Crystal & Symmetry & Theory & Remark & Result & observed \\
\hline
RbCdSbCl6 & P312 & r2SCAN & - & elastic modulus C44 7.09 GPa; Hill-averaged Poisson ratio 0.347; longitudinal sound speed in the polycrystalline material 2.701 km/s; transverse sound velocity v_t of the polycrystalline aggregate 1.309 km/s; Debye temperature Θ_D from the average sound velocity 136.8 K & - \\
Cs2SnCl6 & P-3m1 & PET-MAD-S 1.6+D3(BJ) (machine-learned potential) & - & elastic modulus C44 3.64 GPa; Hill-averaged Poisson ratio 0.294; longitudinal sound speed in the polycrystalline material 2.571 km/s; transverse sound velocity v_t of the polycrystalline aggregate 1.389 km/s; Debye temperature Θ_D from the average sound velocity 148.0 K & - \\
CuNiAl12 & R-3 & EAM (force field) & - & elastic modulus C44 32.68 GPa; frequency of the highest optical mode at Γ in the computed cell 310.6 cm-1; ΔE_mix vs. R-3 NiAl6 and R-3 CuAl6 -0.081 meV/atom; Hill-averaged Poisson ratio 0.327; longitudinal sound speed in the polycrystalline material 6.456 km/s; transverse sound velocity v_t of the polycrystalline aggregate 3.270 km/s & - \\
Sc4PtNi3 & R-3m & MACE-MPA-0 (machine-learned potential) & - & elastic modulus C44 47.97 GPa; Hill-averaged Poisson ratio 0.325; longitudinal sound speed in the polycrystalline material 5.036 km/s; transverse sound velocity v_t of the polycrystalline aggregate 2.565 km/s; Debye temperature Θ_D from the average sound velocity 336.3 K & - \\
WP (tungsten phosphide) & P-6m2 & PET-MAD-S 1.6 (machine-learned potential) & - & elastic modulus C44 158.6 GPa; Hill-averaged Poisson ratio 0.280; longitudinal sound speed in the polycrystalline material 5.897 km/s; transverse sound velocity v_t of the polycrystalline aggregate 3.259 km/s; Debye temperature Θ_D from the average sound velocity 443.2 K & WP (Pnma): Debye temperature = 472 K (single crystal, calorimetric, low-temperature specific heat) \\
RuRhCoAl & P3m1 & PET-OMat-S (machine-learned potential) & - & elastic modulus C44 86.82 GPa; Hill-averaged Poisson ratio 0.285; longitudinal sound speed in the polycrystalline material 5.973 km/s; transverse sound velocity v_t of the polycrystalline aggregate 3.275 km/s; Debye temperature Θ_D from the average sound velocity 457.7 K & - \\
KIrS2 & P-3m1 & PET-MAD-S 1.6 (machine-learned potential) & - & elastic modulus C44 27.45 GPa; Hill-averaged Poisson ratio 0.285; longitudinal sound speed in the polycrystalline material 4.359 km/s; transverse sound velocity v_t of the polycrystalline aggregate 2.388 km/s; Debye temperature Θ_D from the average sound velocity 290.6 K & - \\
Sc4TlIn3Se8 & R-3m & PBEsol & - & elastic modulus C44 31.80 GPa; frequency of the highest optical mode at Γ in the computed cell 270.0 cm-1; ΔE_mix vs. R-3m ScInSe2 and R-3m ScTlSe2 0.824 meV/atom; Hill-averaged Poisson ratio 0.254; longitudinal sound speed in the polycrystalline material 3.862 km/s; transverse sound velocity v_t of the polycrystalline aggregate 2.219 km/s & - \\
Fe5Co2Pt2Ni & P4mm & MACE-MPA-0 (machine-learned potential) & - & elastic modulus C44 115.7 GPa; Hill-averaged Poisson ratio 0.329; longitudinal sound speed in the polycrystalline material 5.150 km/s; transverse sound velocity v_t of the polycrystalline aggregate 2.597 km/s; Debye temperature Θ_D from the average sound velocity 371.9 K & - \\
K2MgGeS4 & I-42m & SevenNet-l3i5 (machine-learned potential) & - & elastic modulus C44 5.58 GPa; Hill-averaged Poisson ratio 0.312; longitudinal sound speed in the polycrystalline material 3.760 km/s; transverse sound velocity v_t of the polycrystalline aggregate 1.964 km/s; Debye temperature Θ_D from the average sound velocity 223.5 K & - \\
RhPd4Ni4 & I4/mmm & MACE-MPA-0 (machine-learned potential) & - & elastic modulus C44 109.2 GPa; Hill-averaged Poisson ratio 0.324; longitudinal sound speed in the polycrystalline material 5.170 km/s; transverse sound velocity v_t of the polycrystalline aggregate 2.636 km/s; Debye temperature Θ_D from the average sound velocity 370.0 K & - \\
Sc3Ru2Au & P4/mmm & MACE-MPA-0 (machine-learned potential) & - & elastic modulus C44 48.64 GPa; Hill-averaged Poisson ratio 0.300; longitudinal sound speed in the polycrystalline material 4.782 km/s; transverse sound velocity v_t of the polycrystalline aggregate 2.554 km/s; Debye temperature Θ_D from the average sound velocity 326.8 K & - \\
Zr2NbPd & P4/mmm & PET-OMAD-S (machine-learned potential) & - & elastic modulus C44 47.72 GPa; Hill-averaged Poisson ratio 0.365; longitudinal sound speed in the polycrystalline material 4.575 km/s; transverse sound velocity v_t of the polycrystalline aggregate 2.109 km/s; Debye temperature Θ_D from the average sound velocity 266.2 K & - \\
TiCo2Pt & P4/mmm & HSE06 & - & elastic modulus C44 192.0 GPa; Hill-averaged Poisson ratio 0.243 & - \\
RbLiZnSe2 & I-4m2 & r2SCAN & - & elastic modulus C44 13.70 GPa; Hill-averaged Poisson ratio 0.239; longitudinal sound speed in the polycrystalline material 3.516 km/s; transverse sound velocity v_t of the polycrystalline aggregate 2.058 km/s; Debye temperature Θ_D from the average sound velocity 234.3 K & - \\
Mg3Lu3Ir2Au & P-62m & PET-MAD-S 1.6 (machine-learned potential) & - & elastic modulus C44 52.84 GPa; frequency of the highest optical mode at Γ in the computed cell 320.6 cm-1; Hill-averaged Poisson ratio 0.341; longitudinal sound speed in the polycrystalline material 3.547 km/s; transverse sound velocity v_t of the polycrystalline aggregate 1.742 km/s; Debye temperature Θ_D from the average sound velocity 215.0 K & - \\
KCrSeTe & R3m & SevenNet-0 (machine-learned potential) & - & elastic modulus C44 18.77 GPa; Hill-averaged Poisson ratio 0.298; longitudinal sound speed in the polycrystalline material 3.662 km/s; transverse sound velocity v_t of the polycrystalline aggregate 1.963 km/s; Debye temperature Θ_D from the average sound velocity 218.3 K & - \\
TlCoBiCl6 & P312 & PET-OMat-S (machine-learned potential) & - & elastic modulus C44 5.68 GPa; Hill-averaged Poisson ratio 0.334; longitudinal sound speed in the polycrystalline material 2.466 km/s; transverse sound velocity v_t of the polycrystalline aggregate 1.231 km/s; Debye temperature Θ_D from the average sound velocity 130.2 K & - \\
MnFe7 & I4/mmm & MACE-MPA-0 (machine-learned potential) & - & elastic modulus C44 122.4 GPa; Hill-averaged Poisson ratio 0.265; longitudinal sound speed in the polycrystalline material 5.815 km/s; transverse sound velocity v_t of the polycrystalline aggregate 3.290 km/s; Debye temperature Θ_D from the average sound velocity 480.3 K & - \\
MoIr3Al2 & P4/mmm & MACE-MPA-0 (machine-learned potential) & - & elastic modulus C44 161.0 GPa; Hill-averaged Poisson ratio 0.285; longitudinal sound speed in the polycrystalline material 5.869 km/s; transverse sound velocity v_t of the polycrystalline aggregate 3.217 km/s; Debye temperature Θ_D from the average sound velocity 442.3 K & - \\
Au3Ag5 & I-4m2 & SevenNet-0 (machine-learned potential) & - & elastic modulus C44 14.04 GPa; Hill-averaged Poisson ratio 0.439; longitudinal sound speed in the polycrystalline material 3.019 km/s; transverse sound velocity v_t of the polycrystalline aggregate 0.995 km/s; Debye temperature Θ_D from the average sound velocity 128.4 K & - \\
TaW2 & P63/mmc & PET-OMat-S (machine-learned potential) & - & elastic modulus C44 47.73 GPa; Hill-averaged Poisson ratio 0.373; longitudinal sound speed in the polycrystalline material 4.312 km/s; transverse sound velocity v_t of the polycrystalline aggregate 1.942 km/s; Debye temperature Θ_D from the average sound velocity 250.9 K & - \\
Ti5CrRh4 & P4/mmm & MACE-MPA-0 (machine-learned potential) & - & elastic modulus C44 54.28 GPa; Hill-averaged Poisson ratio 0.387; longitudinal sound speed in the polycrystalline material 5.455 km/s; transverse sound velocity v_t of the polycrystalline aggregate 2.342 km/s; Debye temperature Θ_D from the average sound velocity 322.0 K & - \\
Sc3Zn4Si2 & P-62m & MACE-MPA-0 (machine-learned potential) & - & elastic modulus C44 82.81 GPa; Hill-averaged Poisson ratio 0.218; longitudinal sound speed in the polycrystalline material 5.816 km/s; transverse sound velocity v_t of the polycrystalline aggregate 3.491 km/s; Debye temperature Θ_D from the average sound velocity 449.4 K & - \\
Ti8Ta & I4/mmm & MACE-MPA-0 (machine-learned potential) & doubtful: it relaxed to a cell whose proportions differ from the given one's by over 8% & elastic modulus C44 54.71 GPa; Hill-averaged Poisson ratio 0.369; longitudinal sound speed in the polycrystalline material 5.105 km/s; transverse sound velocity v_t of the polycrystalline aggregate 2.325 km/s; Debye temperature Θ_D from the average sound velocity 301.5 K & - \\
ZrMoO4 & I41/amd & MACE-MPA-0 (machine-learned potential) & - & elastic modulus C44 68.86 GPa; Hill-averaged Poisson ratio 0.318; longitudinal sound speed in the polycrystalline material 7.952 km/s; transverse sound velocity v_t of the polycrystalline aggregate 4.105 km/s; Debye temperature Θ_D from the average sound velocity 613.8 K & - \\
KLuO2 & P63/mmc & MACE-MPA-0 (machine-learned potential) & - & elastic modulus C44 31.56 GPa; Hill-averaged Poisson ratio 0.253; longitudinal sound speed in the polycrystalline material 4.844 km/s; transverse sound velocity v_t of the polycrystalline aggregate 2.784 km/s; Debye temperature Θ_D from the average sound velocity 369.1 K & - \\
TiV2Cr & P4/mmm & PET-OMat-S (machine-learned potential) & doubtful: the cell is unstable against strain in DFT & elastic modulus C44 11.34 GPa; Hill-averaged Poisson ratio 0.423; longitudinal sound speed in the polycrystalline material 5.603 km/s; transverse sound velocity v_t of the polycrystalline aggregate 2.044 km/s; Debye temperature Θ_D from the average sound velocity 287.8 K & - \\
CsNaHgF6 & P312 & SevenNet-l3i5 (machine-learned potential) & doubtful: the cell is unstable against strain in DFT & elastic modulus C44 7.03 GPa; Hill-averaged Poisson ratio 0.319; longitudinal sound speed in the polycrystalline material 2.374 km/s; transverse sound velocity v_t of the polycrystalline aggregate 1.224 km/s; Debye temperature Θ_D from the average sound velocity 146.2 K & - \\
Sc3RuPd2 & P4/mmm & PET-OMAD-S (machine-learned potential) & - & elastic modulus C44 49.96 GPa; Hill-averaged Poisson ratio 0.333; longitudinal sound speed in the polycrystalline material 4.963 km/s; transverse sound velocity v_t of the polycrystalline aggregate 2.484 km/s; Debye temperature Θ_D from the average sound velocity 323.6 K & - \\
ZrIrAs & P-6m2 & PET-MAD-S 1.6 (machine-learned potential) & - & elastic modulus C44 79.32 GPa; Hill-averaged Poisson ratio 0.344; longitudinal sound speed in the polycrystalline material 4.807 km/s; transverse sound velocity v_t of the polycrystalline aggregate 2.344 km/s; Debye temperature Θ_D from the average sound velocity 305.8 K & - \\
Ru4Cu3Al7 & P4/mmm & PET-OMat-S (machine-learned potential) & - & elastic modulus C44 96.70 GPa; Hill-averaged Poisson ratio 0.261 & - \\